When ZrO2 in Pnma is calculated with PBE, the computed energy gap is 4.2 eV. Measurements on ZrO2 (P21/c) find a band gap of 5.5 eV.
When caesium manganese fluoride (CsMnF$_{3}$) in Pm$\bar{3}$m, cubic (using the CsTiF$_{3}$ cell parameters) is calculated with PBEsol, the computed energy gap is 1.7 eV.
We ran HSE06 on an isolated sheet of Cd$_{2}$IP (using the Cd$_{2}$AsI cell parameters) and found that its computed energy gap is 1.3 eV.
When Al$_{2}$GaInN$_{4}$ in P3m1, trigonal is calculated with HSE06@PBE, the computed energy gap is 2.4 eV.